Calculated properties

CdAl2SiP4 (I-42m) | r²SCAN+rVV10 | modulus of rigidity (G): 47 GPa | modulus of elasticity in tension: 120 GPa
CsHf₃Bi₄Te (P6/mmm, hexagonal) | r²SCAN | modulus of rigidity (G): 14 GPa | modulus of elasticity in tension: 36 GPa
rutile HfO₂ (P4₂/mnm, tetragonal) | GGA-PBEsol | modulus of rigidity (G): 103 GPa | modulus of elasticity in tension: 268 GPa; vs measured: HfO2 (P21/c): shear modulus = 109.2 GPa (powder, sonic resonance at room temperature); HfO2 (monoclinic, P21/c): Young's modulus = 240 GPa (298 K)
CaTi₂SnO₆ (P2₁/m, monoclinic) | r²SCAN | modulus of rigidity (G): 76 GPa | modulus of elasticity in tension: 197 GPa
Y₃Zn₂Al₂Si₄P (R3m, rhombohedral) | r²SCAN | modulus of rigidity (G): 50 GPa | modulus of elasticity in tension: 126 GPa
Re₃CN (R3̄m, rhombohedral) | r²SCAN | modulus of rigidity (G): 256 GPa | modulus of elasticity in tension: 636 GPa
(NO)(PF₆) (I2₁3, cubic) | r²SCAN+rVV10 | modulus of rigidity (G): 12 GPa | modulus of elasticity in tension: 31 GPa
Cu5Be2Si2BS10 (I-4) | r²SCAN | modulus of rigidity (G): 51 GPa | modulus of elasticity in tension: 130 GPa
AlAsO₄ (Cmmm, orthorhombic) | r²SCAN | modulus of rigidity (G): 160 GPa | modulus of elasticity in tension: 391 GPa
MgTa₂O₆ (P4₂/mnm, tetragonal) | r²SCAN | modulus of rigidity (G): 102 GPa | modulus of elasticity in tension: 260 GPa
Ba6SrYb2Al6O18 (R-3m) | r²SCAN | modulus of rigidity (G): 55 GPa | modulus of elasticity in tension: 140 GPa
cubic Laves phase CuBe₂ | r²SCAN | modulus of rigidity (G): 141 GPa | modulus of elasticity in tension: 320 GPa
LaB (Cmcm, orthorhombic) | r²SCAN+rVV10 | modulus of rigidity (G): 20 GPa | modulus of elasticity in tension: 52 GPa
δ′-NbN (P63/mmc) | r²SCAN | modulus of rigidity (G): 212 GPa | modulus of elasticity in tension: 525 GPa; vs measured: NbN (hexagonal epsilon-NbN, P63/mmc): shear modulus = 200.5 GPa (ceramic, 300 K, ultrasonic interferometry); NbN (hexagonal): Young's modulus = 480 GPa
Li₂PdSi (R3̄m, rhombohedral) | r²SCAN | modulus of rigidity (G): 39 GPa | modulus of elasticity in tension: 99 GPa
Mn₂Sb₂S₅ (C2/m, monoclinic) | r²SCAN+rVV10 | modulus of rigidity (G): 25 GPa | modulus of elasticity in tension: 66 GPa
Fe₅Co₅Al₆Si₄ (P4/m, tetragonal) | r²SCAN | modulus of rigidity (G): 152 GPa | modulus of elasticity in tension: 369 GPa
LiScNiSi (F4̄3m, cubic) | r²SCAN | modulus of rigidity (G): 82 GPa | modulus of elasticity in tension: 200 GPa
Li₂In₂AlGe₂As (Imm2, orthorhombic) | r²SCAN | modulus of rigidity (G): 41 GPa | modulus of elasticity in tension: 98 GPa
Th2SnGeTe2 (Pmm2) | r²SCAN | modulus of rigidity (G): 44 GPa | modulus of elasticity in tension: 112 GPa
V₂WSe₃S₃ (P6₃cm, hexagonal) | r²SCAN+rVV10 | modulus of rigidity (G): 29 GPa | modulus of elasticity in tension: 72 GPa
DyHgGa (P63mc) | GGA-PBEsol | modulus of rigidity (G): 53 GPa | modulus of elasticity in tension: 132 GPa
Mn5Si3-type Zr5Si3 (P63/mcm) | r²SCAN | modulus of rigidity (G): 88 GPa | modulus of elasticity in tension: 217 GPa; vs measured: Young's modulus = 220 GPa
NiAs-type MgTe (P63/mmc) | r²SCAN+rVV10 | modulus of rigidity (G): 25 GPa | modulus of elasticity in tension: 66 GPa
Hf₆Fe₁₆Ga₇ (I4/mmm, tetragonal) | r²SCAN | modulus of rigidity (G): 50 GPa | modulus of elasticity in tension: 134 GPa
Li₂Cd₃Cl₈ (C2/m, monoclinic) | r²SCAN | modulus of rigidity (G): 10 GPa | modulus of elasticity in tension: 27 GPa
NiV3O8 (P1) | r²SCAN+U | modulus of rigidity (G): 62 GPa | modulus of elasticity in tension: 164 GPa
TcTeSe (F4̄3m, cubic) | r²SCAN+rVV10 | modulus of rigidity (G): 43 GPa | modulus of elasticity in tension: 108 GPa
GaSbTe (Pnma, orthorhombic) | r²SCAN | modulus of rigidity (G): 10 GPa | modulus of elasticity in tension: 24 GPa
Rb₂AgTaSe₄ (Fddd, orthorhombic) | r²SCAN+rVV10 | modulus of rigidity (G): 9 GPa | modulus of elasticity in tension: 23 GPa
NiPtO₄ (Cmmm, orthorhombic) | r²SCAN+U | modulus of rigidity (G): 74 GPa | modulus of elasticity in tension: 195 GPa
NaCa₂Ga₂N₂F (P4/nmm, tetragonal) | r²SCAN | modulus of rigidity (G): 50 GPa | modulus of elasticity in tension: 123 GPa